Relaxed structures from a DFT study of Ru on Pb's site in PbSe (Fm-3m)

They can include metastable forms and reference structures, such as a clean host or a free molecule. Learned potentials proposed many of the starting structures, and made any amorphous part.

A periodic cell (Pb26RuSe27), relaxed in r2SCAN+rVV10:
54
Lattice="9.2109 0 -9.2109 0 9.2109 -9.2109 9.2109 9.2109 0" pbc="T T T"
Pb 12.283 12.255 -18.36
Se 9.19 9.189 -15.862
Pb 9.282 12.253 -15.363
Se 12.242 12.268 -15.395
Se 15.319 15.343 -15.43
Pb 9.281 6.206 -15.313
Pb 6.252 9.219 -15.344
Pb 12.339 15.363 -15.304
Se 6.065 9.184 -12.36
Se 9.145 6.128 -12.311
Se 12.192 9.187 -12.322
Se 9.152 12.229 -12.316
Se 15.289 12.246 -12.348
Se 12.208 15.342 -12.319
Pb 9.249 3.063 -12.151
Pb 12.319 6.144 -12.229
Pb 6.194 6.156 -12.237
Pb 3.089 9.219 -12.18
Pb 9.254 9.238 -12.206
Pb 6.191 12.273 -12.241
Pb 12.325 12.287 -12.223
Pb 9.251 15.385 -12.194
Se 9.166 2.534 -9.263
Se 6.118 6.128 -9.28
Se 12.212 6.143 -9.26
Se 15.672 9.181 -9.282
Se 6.113 12.225 -9.275
Se 12.207 12.258 -9.256
Se 9.156 15.725 -9.27
Pb 6.278 3.06 -9.181
Se 2.567 9.188 -9.238
Pb 6.23 9.236 -9.182
Se 9.22 9.247 -9.213
Pb 12.435 9.238 -9.182
Pb 6.232 15.381 -9.181
Pb 3.116 6.203 -9.149
Pb 9.284 6.314 -9.144
Pb 9.289 12.529 -9.14
Se 6.106 3.027 -6.222
Se 3.022 6.128 -6.192
Se 9.166 6.144 -6.212
Se 6.108 9.185 -6.232
Se 12.226 9.197 -6.202
Se 9.172 12.263 -6.216
Pb 3.125 3.069 -6.099
Pb 6.2 6.14 -6.112
Pb 3.088 9.219 -6.135
Pb 6.207 12.286 -6.108
Pb 9.251 9.239 -5.991
Se 2.992 3.029 -3.111
Se 6.075 6.122 -3.14
Pb 6.191 9.215 -3.026
Se 9.142 9.183 -2.759
Ru 9.2 9.193 -0.017

A periodic cell (Pb26RuSe27, charge +2, atomic moments summing to 1.7 μB), relaxed in r2SCAN+rVV10 with forces of up to 0.16 eV/Å left:
54
Lattice="9.2109 0 -9.2109 0 9.2109 -9.2109 9.2109 9.2109 0" pbc="T T T"
Se 9.198 9.215 -15.827
Se 12.292 12.267 -15.351
Pb 15.35 12.3 -15.351
Se 15.376 15.365 -15.389
Pb 6.129 9.21 -15.337
Pb 12.299 15.331 -15.343
Se 9.194 6.162 -12.261
Se 6.148 9.204 -12.279
Pb 9.236 9.218 -12.3
Se 12.267 9.209 -12.276
Se 9.2 12.25 -12.256
Pb 12.287 12.3 -12.293
Se 15.349 12.255 -12.29
Pb 15.352 15.326 -12.29
Se 12.251 15.365 -12.265
Pb 9.215 3.061 -12.247
Pb 9.222 15.365 -12.246
Se 9.212 2.571 -9.21
Pb 6.178 3.062 -9.213
Pb 12.244 3.059 -9.221
Se 6.167 6.159 -9.235
Pb 9.223 6.184 -9.204
Se 12.25 6.165 -9.208
Se 2.615 9.215 -9.226
Pb 6.122 9.218 -9.191
Se 9.213 9.225 -9.212
Pb 12.305 9.214 -9.235
Se 15.818 9.214 -9.206
Se 6.17 12.252 -9.229
Pb 9.21 12.295 -9.22
Se 12.256 12.259 -9.202
Pb 6.183 15.368 -9.205
Pb 12.261 15.367 -9.214
Se 9.21 15.812 -9.221
Se 6.172 3.052 -6.172
Pb 9.211 3.058 -6.184
Se 9.222 6.168 -6.181
Pb 3.053 9.212 -6.161
Se 6.155 9.209 -6.163
Se 12.274 9.215 -6.159
Se 9.229 12.255 -6.175
Pb 9.218 15.367 -6.166
Pb 3.082 3.095 -6.138
Pb 6.145 6.121 -6.134
Se 3.075 6.161 -6.147
Pb 9.194 9.214 -6.112
Pb 3.089 -0.001 -3.089
Pb 6.134 3.091 -3.084
Pb 3.082 6.122 -3.076
Se 6.13 6.15 -3.085
Pb 6.16 9.209 -3.054
Se 3.046 3.052 -3.048
Se 9.217 9.205 -2.633
Ru 9.213 9.2 -0.013

A periodic cell (Pb26RuSe27, charge +4, atomic moments summing to 1.8 μB), relaxed in r2SCAN+rVV10:
54
Lattice="9.2109 0 -9.2109 0 9.2109 -9.2109 9.2109 9.2109 0" pbc="T T T"
Se 9.207 9.206 -15.825
Pb 9.201 12.235 -15.381
Se 12.286 12.29 -15.35
Pb 15.332 12.29 -15.356
Se 15.386 15.354 -15.397
Pb 9.225 6.172 -15.34
Pb 12.308 15.341 -15.333
Se 9.191 6.134 -12.261
Se 6.155 9.198 -12.278
Pb 9.243 9.223 -12.306
Se 12.267 9.21 -12.271
Pb 15.365 9.217 -12.271
Se 9.196 12.28 -12.267
Pb 12.284 12.289 -12.306
Se 15.353 12.27 -12.289
Pb 15.35 15.343 -12.29
Se 12.243 15.353 -12.255
Se 9.206 2.546 -9.223
Se 6.171 6.132 -9.239
Se 12.262 6.14 -9.201
Pb 3.087 6.169 -9.203
Pb 9.232 6.188 -9.196
Pb 15.378 6.184 -9.203
Se 2.606 9.206 -9.222
Pb 6.122 9.222 -9.185
Se 9.214 9.216 -9.213
Pb 12.309 9.206 -9.242
Se 15.819 9.212 -9.215
Pb 3.048 12.24 -9.227
Pb 9.201 12.25 -9.23
Se 6.162 12.281 -9.234
Se 12.256 12.288 -9.195
Pb 15.345 12.254 -9.225
Se 9.217 15.873 -9.214
Se 6.182 3.067 -6.181
Se 9.227 6.14 -6.166
Pb 3.059 9.206 -6.159
Se 6.157 9.211 -6.165
Se 12.269 9.222 -6.158
Se 9.233 12.287 -6.172
Pb 6.117 0 -6.118
Pb 3.081 3.081 -6.139
Pb 6.144 6.131 -6.124
Se 3.07 6.15 -6.145
Pb 9.187 9.205 -6.112
Pb 3.103 0.002 -3.099
Pb 6.123 3.081 -3.098
Pb 3.095 6.133 -3.073
Se 6.136 6.129 -3.084
Pb 9.207 12.253 -3.085
Se 3.04 3.069 -3.037
Pb 9.228 6.186 -3.049
Se 9.217 9.213 -2.611
Ru 9.211 9.21 -0.006

A periodic cell (Pb26RuSe27, charge -2), relaxed in r2SCAN+rVV10 with forces of up to 0.24 eV/Å left:
54
Lattice="9.2109 0 -9.2109 0 9.2109 -9.2109 9.2109 9.2109 0" pbc="T T T"
Pb 12.113 12.113 -18.168
Se 9.305 9.134 -15.787
Pb 9.469 12.111 -15.52
Pb 6.312 9.235 -15.373
Se 15.341 15.347 -15.365
Pb 12.365 15.385 -15.269
Se 12.43 12.34 -15.204
Se 9.19 6.131 -12.403
Se 6.078 9.181 -12.339
Pb 9.253 9.226 -12.293
Se 12.246 9.182 -12.275
Se 15.321 12.244 -12.309
Se 9.184 12.275 -12.265
Se 12.262 15.349 -12.289
Pb 6.231 6.118 -12.194
Pb 12.314 6.111 -12.169
Pb 6.205 12.268 -12.218
Pb 12.325 12.278 -12.184
Pb 9.281 15.318 -12.237
Pb 3.055 9.235 -12.117
Se 8.885 3.292 -9.535
Se 9.025 9.214 -9.397
Pb 9.159 12.357 -9.264
Se 9.116 15.324 -9.305
Se 6.017 6.134 -9.23
Se 12.187 6.118 -9.21
Pb 9.224 6.204 -9.194
Pb 6.131 9.224 -9.173
Se 15.208 9.166 -9.218
Se 6.155 12.275 -9.234
Se 12.218 12.297 -9.179
Se 2.64 9.141 -9.114
Pb 12.306 9.168 -9.13
Pb 15.237 12.21 -9.146
Pb 6.187 15.318 -9.143
Pb 12.186 15.338 -9.113
Ru 9.808 1.309 -8.614
Se 6.157 3.046 -6.154
Se 9.209 6.112 -6.231
Se 6.144 9.18 -6.17
Se 9.241 12.292 -6.203
Pb 9.312 15.336 -6.233
Pb 3.16 3.054 -6.053
Se 3.08 6.114 -6.128
Pb 6.254 6.109 -6.11
Pb 3.146 9.208 -6.066
Pb 9.295 9.168 -6.116
Se 12.309 9.194 -6.111
Pb 6.24 12.276 -6.099
Se 9.202 9.165 -3.211
Pb 9.281 12.211 -3.184
Se 6.104 6.138 -3.103
Se 3.055 3.049 -3.05
Pb 6.274 9.198 -2.945

A periodic cell (Pb26RuSe27, charge -2, atomic moments summing to 1.9 μB), relaxed in r2SCAN+rVV10:
54
Lattice="9.2109 0 -9.2109 0 9.2109 -9.2109 9.2109 9.2109 0" pbc="T T T"
Pb 12.143 12.13 -18.265
Ru 10.012 10.158 -17.617
Pb 9.371 12.128 -15.491
Se 9.154 9.118 -15.425
Pb 12.184 9.343 -15.448
Se 15.317 15.361 -15.382
Se 12.356 12.402 -15.276
Pb 12.332 15.427 -15.303
Se 9.175 6.102 -12.361
Se 6.099 9.196 -12.318
Pb 9.221 9.205 -12.267
Se 12.266 9.229 -12.307
Se 9.208 12.266 -12.295
Se 15.333 12.272 -12.295
Se 12.249 15.362 -12.314
Pb 6.204 6.133 -12.222
Pb 12.32 6.166 -12.208
Pb 6.201 12.268 -12.226
Pb 12.318 12.274 -12.21
Pb 9.265 15.36 -12.208
Se 9.064 3.077 -9.356
Se 2.998 9.121 -9.265
Se 9.135 9.155 -9.285
Se 9.151 15.296 -9.269
Se 6.061 6.102 -9.243
Se 12.216 6.13 -9.236
Pb 9.246 6.155 -9.179
Pb 6.155 9.204 -9.204
Pb 12.312 9.177 -9.213
Se 15.27 9.172 -9.24
Pb 15.324 12.208 -9.159
Se 6.128 12.265 -9.213
Pb 9.184 12.329 -9.24
Se 12.248 12.281 -9.211
Pb 12.244 15.312 -9.152
Pb 6.213 15.357 -9.158
Se 6.142 3.085 -6.152
Se 9.184 6.128 -6.204
Se 3.033 6.191 -6.176
Se 6.113 9.226 -6.153
Pb 15.344 9.232 -6.179
Se 12.266 9.257 -6.155
Se 9.211 12.281 -6.174
Pb 9.272 15.312 -6.174
Pb 3.133 3.106 -6.082
Pb 6.213 6.16 -6.101
Pb 9.211 9.178 -6.11
Pb 6.215 12.273 -6.106
Se 3.058 3.089 -3.068
Se 6.1 6.132 -3.107
Se 9.178 9.173 -3.148
Pb 12.244 9.235 -3.08
Pb 9.264 12.214 -3.099
Pb 6.206 9.213 -3.007

A periodic cell (Pb26RuSe27, charge -4), relaxed in r2SCAN+rVV10:
54
Lattice="9.2109 0 -9.2109 0 9.2109 -9.2109 9.2109 9.2109 0" pbc="T T T"
Pb 12.22 9.183 -15.372
Se 12.274 12.279 -15.413
Pb 9.224 6.224 -15.319
Pb 9.212 12.273 -15.331
Se 15.347 15.342 -15.328
Se 9.194 9.255 -15.237
Se 12.466 15.198 -12.456
Pb 6.243 6.133 -12.272
Se 9.279 6.078 -12.284
Se 6.215 9.218 -12.292
Pb 9.193 9.233 -12.275
Se 12.343 9.158 -12.345
Pb 12.294 12.213 -12.294
Se 15.417 12.289 -12.273
Pb 15.358 9.19 -12.212
Se 9.276 12.238 -12.236
Pb 6.199 12.272 -12.242
Pb 9.295 3.039 -12.139
Pb 9.396 15.558 -12.069
Pb 12.112 18.251 -12.121
Ru 10.137 17.624 -10.176
Pb 12.055 15.55 -9.42
Pb 12.141 3.02 -9.288
Se 12.289 6.069 -9.268
Se 12.236 12.235 -9.28
Se 6.151 6.133 -9.188
Pb 9.155 6.099 -9.165
Pb 15.32 6.218 -9.221
Pb 6.065 9.218 -9.231
Pb 12.268 9.226 -9.2
Se 15.225 9.24 -9.187
Se 6.079 12.314 -9.193
Pb 9.184 12.347 -9.172
Pb 15.332 12.265 -9.194
Se 9.121 3.123 -9.124
Se 3.011 9.262 -9.096
Se 9.051 9.346 -9.067
Se 9.105 15.518 -9.102
Pb 6.161 0.014 -6.154
Se 3.078 6.11 -6.184
Se 9.21 6.149 -6.157
Pb 12.264 6.123 -6.248
Se 12.297 9.203 -6.218
Pb 12.254 12.262 -6.193
Se 6.116 3.108 -6.11
Pb 6.152 6.179 -6.15
Se 6.113 9.23 -6.106
Pb 9.232 9.23 -6.086
Pb 6.145 12.272 -6.14
Se 9.193 12.33 -6.08
Se 3.153 3.026 -3.151
Pb 3.131 6.103 -3.134
Se 6.191 6.122 -3.052
Se 9.089 9.277 -3.048

A periodic cell (Pb26RuSe27, charge -3, atomic moments summing to 1.2 μB), relaxed in r2SCAN+rVV10 with forces of up to 0.11 eV/Å left:
54
Lattice="9.2109 0 -9.2109 0 9.2109 -9.2109 9.2109 9.2109 0" pbc="T T T"
Pb 12.223 9.19 -15.366
Se 12.259 12.274 -15.385
Pb 9.225 6.226 -15.323
Se 9.195 9.247 -15.253
Pb 9.209 12.268 -15.348
Se 15.349 15.343 -15.336
Se 12.434 15.192 -12.433
Pb 6.231 6.137 -12.277
Se 9.27 6.114 -12.291
Se 12.34 9.149 -12.346
Se 6.204 9.206 -12.285
Pb 9.19 9.249 -12.281
Pb 12.297 12.192 -12.294
Se 15.392 12.282 -12.27
Pb 9.259 3.109 -12.183
Pb 15.358 9.19 -12.219
Pb 6.172 12.27 -12.243
Se 9.257 12.274 -12.236
Pb 9.365 15.511 -12.128
Pb 12.135 18.224 -12.139
Ru 10.096 17.57 -10.085
Pb 12.108 15.505 -9.384
Se 12.288 6.103 -9.267
Se 12.236 12.256 -9.261
Pb 12.189 3.099 -9.249
Se 9.163 3.153 -9.164
Se 6.159 6.142 -9.193
Pb 9.167 6.126 -9.176
Pb 15.315 6.22 -9.217
Pb 6.104 9.226 -9.223
Pb 12.28 9.242 -9.194
Se 15.245 9.239 -9.194
Se 6.091 12.321 -9.197
Pb 9.187 12.307 -9.178
Pb 15.348 12.266 -9.196
Se 3.017 9.297 -9.127
Se 9.073 9.318 -9.082
Se 9.099 15.417 -9.119
Pb 6.157 0.018 -6.155
Se 3.074 6.111 -6.185
Se 9.205 6.149 -6.161
Pb 12.274 6.133 -6.234
Se 12.289 9.193 -6.207
Pb 12.252 12.262 -6.171
Se 6.115 3.099 -6.119
Pb 6.148 6.177 -6.147
Se 6.111 9.224 -6.107
Pb 9.227 9.231 -6.114
Pb 6.142 12.272 -6.139
Se 9.187 12.328 -6.085
Se 3.107 3.016 -3.108
Pb 3.13 6.093 -3.133
Se 6.189 6.12 -3.058
Se 9.122 9.285 -3.024

A periodic cell (Pb26RuSe27, charge -1, atomic moments summing to 1 μB), relaxed in r2SCAN+rVV10 with forces of up to 0.19 eV/Å left:
54
Lattice="9.2109 0 -9.2109 0 9.2109 -9.2109 9.2109 9.2109 0" pbc="T T T"
Pb 12.155 12.148 -18.249
Se 9.308 9.164 -15.714
Pb 9.387 12.148 -15.478
Pb 6.275 9.216 -15.361
Se 15.344 15.331 -15.374
Se 12.356 12.286 -15.274
Pb 12.369 15.364 -15.265
Se 9.188 6.133 -12.399
Se 6.071 9.189 -12.346
Pb 9.238 9.223 -12.291
Se 12.241 9.178 -12.266
Se 9.193 12.28 -12.326
Se 15.314 12.253 -12.315
Se 12.255 15.332 -12.285
Pb 6.22 6.127 -12.204
Pb 12.323 6.12 -12.165
Pb 3.067 9.216 -12.152
Pb 6.206 12.278 -12.22
Pb 12.324 12.275 -12.201
Pb 9.274 15.344 -12.223
Se 8.956 3.268 -9.464
Se 9.04 9.23 -9.383
Pb 9.156 12.384 -9.267
Se 9.125 15.336 -9.296
Se 6.022 6.135 -9.231
Se 12.194 6.118 -9.204
Pb 9.236 6.251 -9.184
Pb 6.134 9.221 -9.188
Se 15.232 9.188 -9.207
Pb 15.233 12.241 -9.162
Se 6.097 12.281 -9.227
Se 12.204 12.29 -9.181
Se 2.71 9.17 -9.111
Pb 12.336 9.172 -9.134
Pb 6.2 15.344 -9.15
Pb 12.205 15.315 -9.117
Ru 9.761 1.156 -8.658
Se 6.182 3.032 -6.167
Se 9.214 6.112 -6.223
Se 6.152 9.175 -6.175
Se 9.238 12.286 -6.217
Pb 9.307 15.315 -6.213
Pb 3.161 3.043 -6.054
Se 3.076 6.11 -6.131
Pb 6.257 6.118 -6.102
Pb 9.291 9.173 -6.088
Se 12.305 9.186 -6.114
Pb 6.223 12.274 -6.1
Pb 3.186 9.183 -6.027
Se 9.212 9.186 -3.189
Pb 9.263 12.243 -3.188
Se 6.101 6.137 -3.107
Se 3.042 3.034 -3.026
Pb 6.272 9.207 -2.946

A periodic cell (Pb26RuSe27, charge -1, atomic moments summing to 2.6 μB), relaxed in r2SCAN+rVV10 with forces of up to 0.11 eV/Å left:
54
Lattice="9.2109 0 -9.2109 0 9.2109 -9.2109 9.2109 9.2109 0" pbc="T T T"
Pb 12.201 12.185 -18.282
Ru 9.835 10.268 -17.794
Se 9.226 9.165 -15.554
Pb 9.353 12.186 -15.432
Se 15.325 15.336 -15.382
Pb 6.236 9.207 -15.347
Se 12.316 12.285 -15.313
Pb 12.358 15.355 -15.277
Se 9.183 6.117 -12.394
Se 6.078 9.191 -12.339
Pb 9.22 9.217 -12.293
Se 12.253 9.193 -12.299
Se 9.194 12.273 -12.331
Se 15.315 12.26 -12.314
Se 12.248 15.337 -12.305
Pb 6.22 6.121 -12.204
Pb 12.33 6.126 -12.179
Pb 3.078 9.208 -12.188
Pb 6.209 12.281 -12.217
Pb 12.33 12.279 -12.21
Pb 9.273 15.363 -12.209
Se 8.985 3.195 -9.437
Se 9.084 9.198 -9.338
Se 9.13 15.317 -9.292
Se 6.027 6.117 -9.236
Se 12.193 6.126 -9.218
Pb 9.231 6.223 -9.192
Se 2.866 9.168 -9.196
Pb 6.129 9.215 -9.204
Pb 12.33 9.184 -9.154
Se 15.238 9.182 -9.21
Se 6.091 12.272 -9.225
Se 12.201 12.286 -9.219
Pb 9.178 12.369 -9.245
Pb 6.216 15.363 -9.151
Pb 3.02 6.131 -9.134
Pb 15.274 12.242 -9.15
Se 6.14 3.046 -6.159
Pb 0.079 6.13 -6.191
Se 3.056 6.129 -6.152
Se 9.201 6.124 -6.227
Se 6.119 9.191 -6.165
Se 9.201 12.286 -6.219
Pb 3.148 3.062 -6.067
Pb 6.245 6.124 -6.094
Pb 9.268 9.184 -6.095
Se 12.279 9.205 -6.139
Pb 6.213 12.276 -6.093
Pb 3.181 9.188 -6.032
Se 9.21 9.182 -3.183
Se 3.05 3.047 -3.069
Se 6.097 6.132 -3.11
Pb 9.274 12.244 -3.148
Pb 6.275 9.214 -2.942

A periodic cell (Pb26RuSe27, charge +1, atomic moments summing to 0.9 μB), relaxed in r2SCAN+rVV10:
54
Lattice="9.2109 0 -9.2109 0 9.2109 -9.2109 9.2109 9.2109 0" pbc="T T T"
Pb 12.275 12.284 -18.378
Se 9.173 9.2 -15.881
Pb 12.29 9.231 -15.359
Pb 9.27 12.283 -15.371
Se 12.245 12.264 -15.397
Se 15.324 15.359 -15.42
Pb 9.268 6.187 -15.326
Pb 6.198 9.226 -15.328
Pb 15.404 12.309 -15.316
Pb 12.34 15.351 -15.307
Se 9.158 6.147 -12.312
Se 6.087 9.192 -12.342
Se 12.229 9.198 -12.324
Se 9.165 12.226 -12.316
Se 15.306 12.238 -12.335
Se 12.22 15.358 -12.318
Pb 9.256 3.083 -12.17
Pb 6.194 6.139 -12.239
Pb 3.108 9.225 -12.236
Pb 9.266 9.245 -12.231
Pb 6.189 12.299 -12.245
Pb 12.329 12.309 -12.241
Pb 9.257 15.368 -12.212
Se 9.17 2.57 -9.259
Se 6.119 6.147 -9.27
Se 12.208 6.165 -9.256
Se 2.555 9.198 -9.257
Se 6.116 12.223 -9.264
Se 9.159 15.733 -9.269
Pb 6.26 3.08 -9.179
Pb 3.105 6.185 -9.168
Pb 9.271 6.28 -9.158
Pb 6.201 9.243 -9.169
Se 9.228 9.245 -9.205
Pb 12.362 9.248 -9.199
Se 15.753 9.184 -9.245
Se 12.206 12.258 -9.248
Pb 9.268 12.526 -9.164
Pb 6.219 15.367 -9.179
Se 6.113 3.031 -6.208
Se 3.024 6.152 -6.195
Se 9.173 6.168 -6.218
Se 6.109 9.198 -6.2
Se 12.245 9.211 -6.185
Se 9.183 12.262 -6.222
Pb 3.129 3.105 -6.098
Pb 6.193 6.137 -6.106
Pb 9.238 9.248 -6.061
Se 3.01 3.031 -3.108
Se 6.09 6.142 -3.129
Pb 3.115 6.138 -3.03
Pb 6.203 9.217 -3.018
Se 9.183 9.185 -2.685
Ru 9.185 9.207 -0.036

A periodic cell (Pb26RuSe27, charge +3, atomic moments summing to 2.5 μB), relaxed in r2SCAN+rVV10:
54
Lattice="9.2109 0 -9.2109 0 9.2109 -9.2109 9.2109 9.2109 0" pbc="T T T"
Se 9.209 9.206 -15.824
Se 12.285 12.268 -15.355
Se 15.385 15.369 -15.396
Pb 9.226 6.156 -15.349
Pb 15.345 12.31 -15.347
Pb 12.312 15.329 -15.331
Se 9.191 6.15 -12.27
Se 6.147 9.202 -12.281
Pb 9.237 9.218 -12.311
Se 12.263 9.21 -12.273
Se 9.196 12.262 -12.268
Pb 12.294 12.311 -12.297
Se 15.352 12.253 -12.289
Pb 15.345 15.325 -12.293
Pb 9.224 15.375 -12.262
Se 12.243 15.369 -12.257
Se 9.209 2.546 -9.222
Se 6.16 6.149 -9.236
Pb 3.079 6.154 -9.207
Pb 9.224 6.175 -9.203
Se 12.257 6.155 -9.204
Se 2.605 9.206 -9.223
Pb 6.117 9.218 -9.191
Se 9.213 9.222 -9.214
Pb 12.314 9.213 -9.234
Se 15.817 9.209 -9.219
Se 6.161 12.262 -9.231
Pb 9.21 12.285 -9.218
Se 12.262 12.27 -9.2
Pb 15.361 12.272 -9.22
Pb 6.166 15.372 -9.207
Se 9.211 15.866 -9.218
Se 6.178 3.049 -6.181
Pb 9.212 3.045 -6.167
Se 9.223 6.155 -6.171
Pb 3.061 9.209 -6.158
Se 6.157 9.21 -6.164
Se 12.274 9.217 -6.157
Se 9.229 12.27 -6.166
Pb 6.124 0 -6.123
Pb 3.091 3.097 -6.129
Pb 6.141 6.111 -6.13
Se 3.069 6.163 -6.149
Pb 9.193 9.213 -6.109
Pb 3.096 0 -3.094
Pb 6.124 3.096 -3.094
Pb 3.089 6.112 -3.078
Se 6.135 6.151 -3.085
Pb 6.152 9.212 -3.062
Pb 9.212 12.272 -3.068
Se 3.036 3.049 -3.042
Se 9.211 9.209 -2.611
Pb 3.053 3.05 -0.009
Ru 9.21 9.209 -0.005

A periodic cell (Pb26RuSe27, charge -1, atomic moments summing to 2.5 μB), relaxed in r2SCAN+rVV10:
54
Lattice="9.2109 0 -9.2109 0 9.2109 -9.2109 9.2109 9.2109 0" pbc="T T T"
Pb 12.297 12.29 -18.382
Se 15.335 15.347 -15.35
Se 9.203 9.217 -15.305
Pb 12.278 9.221 -15.283
Se 12.257 12.302 -15.329
Pb 12.296 15.383 -15.318
Se 9.176 6.13 -12.271
Pb 6.124 6.171 -12.278
Se 6.086 9.216 -12.276
Pb 9.134 9.214 -12.35
Pb 15.282 9.217 -12.274
Se 9.175 12.297 -12.267
Se 15.315 12.3 -12.267
Pb 18.395 12.28 -12.287
Se 12.238 15.355 -12.253
Pb 12.254 6.153 -12.235
Se 12.239 9.218 -12.247
Pb 12.25 12.287 -12.241
Se 9.249 2.498 -9.261
Se 9.25 15.965 -9.261
Pb 6.25 3.006 -9.214
Se 6.157 6.132 -9.212
Se 12.251 6.136 -9.188
Pb 3.083 6.152 -9.171
Pb 9.226 6.169 -9.21
Pb 6.145 9.212 -9.235
Se 9.15 9.207 -9.16
Se 15.292 9.214 -9.21
Pb 9.223 12.222 -9.212
Se 6.159 12.29 -9.213
Se 12.249 12.296 -9.191
Pb 6.267 15.425 -9.214
Se 3.082 9.219 -9.056
Pb 12.343 9.215 -9.134
Pb 6.17 0.006 -6.163
Pb 9.231 3.012 -6.239
Se 9.2 6.137 -6.173
Se 9.199 12.298 -6.177
Pb 9.231 15.424 -6.235
Pb 3.085 3.053 -6.11
Se 6.127 3.086 -6.138
Se 3.047 6.133 -6.118
Pb 6.166 6.173 -6.139
Se 6.087 9.216 -6.098
Pb 9.241 9.215 -6.148
Se 12.268 9.216 -6.094
Pb 6.158 12.263 -6.144
Pb 6.122 3.052 -3.07
Se 6.103 6.131 -3.057
Pb 9.188 6.147 -3.062
Se 9.046 9.214 -3.091
Se 3.028 3.08 -3.041
Pb 2.88 0.009 -2.877
Ru 0.674 0.019 -0.684

A periodic cell (Pb26RuSe27, charge -1, atomic moments summing to 2.5 μB), relaxed in r2SCAN+rVV10:
54
Lattice="9.2109 0 -9.2109 0 9.2109 -9.2109 9.2109 9.2109 0" pbc="T T T"
Pb 12.314 12.29 -18.382
Pb 15.477 15.434 -18.368
Pb 12.142 9.223 -15.461
Se 12.189 12.287 -15.405
Se 15.273 15.333 -15.41
Pb 9.217 6.164 -15.264
Se 9.059 9.213 -15.326
Pb 9.218 12.286 -15.291
Pb 12.285 15.376 -15.316
Se 12.213 9.209 -12.353
Se 9.121 6.122 -12.275
Se 6.051 9.204 -12.336
Pb 15.345 9.221 -12.256
Se 9.118 12.287 -12.29
Se 15.265 12.28 -12.334
Se 12.186 15.336 -12.324
Pb 6.161 6.168 -12.231
Pb 12.292 6.188 -12.234
Pb 9.185 9.228 -12.249
Pb 6.16 12.268 -12.231
Pb 12.29 12.261 -12.233
Pb 9.231 2.998 -12.104
Pb 9.232 15.436 -12.121
Se 6.113 6.128 -9.268
Se 12.188 6.143 -9.254
Se 3.067 9.22 -9.326
Se 9.129 9.244 -9.258
Se 15.258 9.21 -9.27
Se 6.098 12.286 -9.271
Se 12.187 12.301 -9.253
Se 9.213 2.431 -9.176
Pb 6.284 2.998 -9.158
Pb 3.126 6.168 -9.171
Pb 6.139 9.227 -9.206
Pb 12.308 9.231 -9.219
Se 9.204 15.913 -9.182
Pb 9.244 6.257 -9.146
Pb 9.248 12.309 -9.141
Ru 0.634 9.174 -8.546
Se 6.06 3.076 -6.201
Se 2.981 6.136 -6.193
Se 9.134 6.135 -6.198
Se 6.032 9.204 -6.171
Se 12.196 9.21 -6.186
Pb 15.288 9.219 -6.163
Se 9.134 12.296 -6.196
Pb 3.074 3.071 -6.108
Pb 6.155 6.18 -6.102
Pb 9.17 9.226 -6.081
Pb 6.153 12.258 -6.104
Se 2.972 3.082 -3.115
Se 6.058 6.13 -3.117
Se 9.117 9.209 -3.129
Pb 12.232 9.224 -3.099

A periodic cell (Pb26RuSe27, charge -1, atomic moments summing to 1.2 μB), relaxed in r2SCAN+rVV10:
54
Lattice="9.2109 0 -9.2109 0 9.2109 -9.2109 9.2109 9.2109 0" pbc="T T T"
Pb 12.29 12.301 -18.377
Pb 9.242 12.218 -15.41
Se 15.347 15.342 -15.365
Se 9.202 9.218 -15.282
Se 12.265 12.304 -15.334
Pb 12.321 15.387 -15.303
Pb 12.271 9.22 -15.244
Se 9.182 6.132 -12.322
Pb 6.12 6.172 -12.292
Se 6.076 9.215 -12.286
Pb 9.114 9.217 -12.346
Pb 15.244 9.218 -12.273
Se 9.184 12.296 -12.319
Se 15.318 12.303 -12.287
Pb 18.389 12.296 -12.271
Se 12.247 15.361 -12.265
Pb 12.263 6.143 -12.237
Se 12.216 9.219 -12.226
Pb 12.258 12.297 -12.243
Ru 0.686 9.223 -9.881
Se 9.322 2.416 -9.331
Se 9.312 16.033 -9.339
Pb 6.226 3.004 -9.232
Pb 3.076 6.137 -9.159
Se 6.165 6.131 -9.233
Se 12.295 6.137 -9.2
Pb 9.207 6.213 -9.177
Pb 6.102 9.211 -9.249
Se 15.267 9.213 -9.216
Pb 9.198 12.178 -9.189
Se 6.172 12.293 -9.234
Se 12.297 12.304 -9.198
Pb 6.243 15.429 -9.226
Se 9.095 9.201 -9.104
Pb 12.339 9.214 -9.119
Se 3.019 9.225 -9
Pb 6.159 0.008 -6.157
Se 6.135 3.091 -6.156
Se 9.217 6.138 -6.193
Pb 0.038 6.214 -6.191
Pb 6.171 12.267 -6.159
Se 9.215 12.298 -6.194
Pb 3.105 3.052 -6.1
Se 3.056 6.132 -6.126
Pb 6.179 6.166 -6.15
Se 6.102 9.214 -6.114
Pb 9.249 9.214 -6.099
Se 12.274 9.218 -6.095
Se 3.037 3.076 -3.053
Pb 6.113 3.05 -3.086
Se 6.105 6.129 -3.073
Pb 9.187 6.136 -3.052
Se 8.992 9.213 -3.013
Pb 2.846 0.011 -2.857
